Simulation summary

Li2GeSSe2 (Cmc21) by HISS => volume 22 Å³/atom
Y2Mn2CoCuGe4 (C222) by r²SCAN+rVV10 => heat of formation -0.6 eV atom⁻¹
Al2TaNbSe8 (Immm) by r²SCAN-L => heat of formation -0.7 eV atom⁻¹
BaAu2In (R-3m) by PET-OMat-S (machine-learned potential) => volume 29 Å³/atom
CuAgCoBr4 (I-4), +3% uniaxial deformation along [110] by DFT (PBEsol) => lowest zone-center optical phonon frequency (negative if imaginary) 35.16 1/cm
GeSi4 (Imm2) by PBE0 => theoretical E_gap 1.6 eV [experiment: Si0.8Ge0.2 (alloy, amorphous): optical gap 1.62 eV (film, hydrogenated (a-Si1-xGex:H), glow discharge)]
ZnAl2Se4 (P-42m) by PET-OMat-S+D3(BJ) (machine-learned potential) => orientation-averaged phonon thermal conductivity at 300 K 10.73 W m⁻¹ K⁻¹, κL (⊥ c, 300 K) 11.76 W m⁻¹ K⁻¹, c-axis κ_lat at 300 K 8.683 W m⁻¹ K⁻¹, direction-averaged lattice contribution to the thermal conductivity at 300 K with every element isotopically pure 11.31 W m⁻¹ K⁻¹
Mg3ZnO2S2 (C2) by DFT-LDA => electron effective mass m* 0.23 m₀
CaZnO2 (P-4m2) by DFT-LDA (remark: without LO-TO splitting) => highest Γ-point phonon frequency 511 1/cm
Ca2NF (calcium nitride fluoride) (I41/amd) by DFT-LDA => heat of formation -2.3 eV atom⁻¹
Ti3VC2Sn2 (P3m1) by PBEsol+DMFT => max. long-lived d moment (PM state) 0.314 Bohr magnetons, maximum short-time (τ = 0) d-shell moment 1.841 Bohr magnetons, effective mass enhancement 1.202
delafossite silver indium oxide (R-3m) by BLYP (remark: without LO-TO splitting) => highest Γ-point phonon frequency 550 1/cm [experiment: highest zone-centre phonon 614 cm⁻¹ (3-layer polytype, powder, Raman)]
GaAlNP (R3m), at 4 GPa by DFT (PBEsol) => lowest zone-center optical phonon frequency (negative if imaginary) 112.4 1/cm
Mg6GeO8 (Fm-3m), -1.5% biaxial strain in the (001) plane by HSE06 hybrid DFT => theoretical E_gap 6.3 eV
BeCdSi2As4 (I-4) by DFT (PBEsol) => electron effective mass m* 0.24 m₀
Zn3Se2Te (I-4m2) by DFT (PBEsol) => electron effective mass m* 0.08 m₀
Y2Pt3Si (R-3m) by r2SCAN meta-GGA => N(E) within ~0.2 eV of EF 0.363 states/eV per atom, Drude ħω_p (rms average over x, y and z) 4.744 eV, free-carrier plasma energy in the ab plane 3.570 eV, ωp ∥ c 6.481 eV, orientationally averaged ρλ figure of merit 15.71 10⁻¹⁶ Ω m², (ρλ)_ab 24.22 10⁻¹⁶ Ω m²
WRu3Cu2 (P4/mmm) by DFT (PBEsol) => heat of formation 0.3 eV atom⁻¹
FeAl (iron monoaluminide) (Pm-3m) by r2SCAN meta-GGA => volume 12 Å³/atom [experiment: volume 12.32 Å³/atom (diffraction)]
AgHgBiF6 (P3) by vdW-DF3-opt1 => volume 14 Å³/atom
GeSi10C (P3m1) by SG4 => volume 18 Å³/atom
In2Al2PSb3 (P3m1), on the lattice of In2Ga2PSb3 by HSE06 hybrid DFT (remark: without LO-TO splitting) => highest Γ-point phonon frequency 416 1/cm
epsilon-triiron nitride by DFT (PBEsol) => volume 10 Å³/atom [experiment: volume 10.58 Å³/atom (diffraction)]
HgBeZnTe3 (P3m1) by rSCAN => theoretical E_gap 1.1 eV